Formula	Space group	Case	observed	Theory	Remark	Result
L12 TaCo3	-	-	volume 12.36 Å³/atom (diffraction)	EAM (force field)	-	atomic volume 12.3 Å^3/atom
La3MnAlS7	P63	Ga substituting for Mn, 1 in 4	-	PBEsol	not the ground state	substitution energy 0.47 eV
MgBrAt	C2/m	sheet, 1 layer	-	r2SCAN+D4+SOC	-	computed minimum direct band gap 3.140 eV
MgSc2TaN4	P2/m	neutral scandium monovacancy (site 2 of 2), pure-element reservoirs, 32-atom supercell	-	HSE06	doubtful: it includes the strain energy of another functional's geometry	defect formation energy 5.19 eV